Q: What does LDA give for TiSiO4 (space group Pmc21) (remark: doubtful)?
A: The effective mass of electrons is 2.19 m₀.

Task: estimate the PBE result for the AlAs5Ga2In2(100) surface (space group Imm2, orthorhombic) (8.2 Å film).
Answer: computed lowest direct band-gap energy E_dir 1.020 eV

Task: estimate the RPBE result for W2MoSi6 (space group C2/m).
Answer: computed energy band gap 0.00 eV

Q: What does LDA give for Cd3Se4Zn (space group Pmm2, orthorhombic)?
A: The effective mass of electrons is 0.05 m₀.

Task: estimate the r2SCAN result for an ultrathin sheet of 1T-titanium(IV) selenide (space group P-3m1, trigonal) (5 layers).
Answer: vacuum work function 5.47 eV

When bulk ZrO2 (P21/c) is measured, the band gap is 5.5 eV.
Task: estimate the PBE result for the rutile-type zirconium(IV) oxide(001) surface (6.5 Å film).
Answer: computed energy band gap 3.99 eV

Q: What does PET-OMat-S (machine-learned potential) give for Cd4HgMg2Te8Zn (space group Imm2, orthorhombic)?
A: The arithmetic mean of the Voigt and Reuss shear moduli is 13.14 GPa, the Young's modulus E in the Hill approximation is 35.05 GPa, the maximum zone-centre phonon frequency ω_max of the modelled cell is 253.8 1/cm and the mixing energy relative to MgCd2ZnTe4 and MgCd2HgTe4 in the Amm2 structure is 0.337 meV/atom.

Task: estimate the PBEsol result for the neutral Sb self-interstitial in AlAs4In4Sb (space group Cm, monoclinic) (30-atom cell, from the pure elements).
Answer: energy of formation 2.76 eV

Task: estimate the r2SCAN result for the zinc blende copper monochloride(110) surface (space group F-43m, cubic) (3.8 Å film).
Answer: average nearest-neighbour interatomic distance 2.221 Å, slab thickness between the outermost nuclei 2.183 Å and shortest nearest-neighbor distance 2.221 Å

Experimentally, Bi2Se3 (R-3m) has a band gap of 0.27 eV (tetradymite, 298 K).
Q: What does LDA (VWN) give for rhombohedral dibismuth triselenide (space group R-3m, rhombohedral) (remark: doubtful: the gap is so narrow that the bands may be crossed or inverted)?
A: The computed energy band gap is 0.04 eV.

Q: What does PBE+D3(BJ) give for P incorporated on the Se sublattice (site 1 of 2) in Pt2SSe2Te (space group Pm, monoclinic) (1 in 8)?
A: The density of electronic states g(E) within roughly 0.4 eV on either side of the Fermi level is 0.286 states/eV per atom.

Q: What does PBEsol give for Ga incorporated on the Al sublattice in ruthenium monoaluminide (RuAl) (space group P4/mmm, tetragonal) (under -2.4% of biaxial strain in the (001) plane, 1 in 16)?
A: The density of electronic states g(E) within roughly 0.4 eV on either side of the Fermi level is 0.704 states/eV per atom.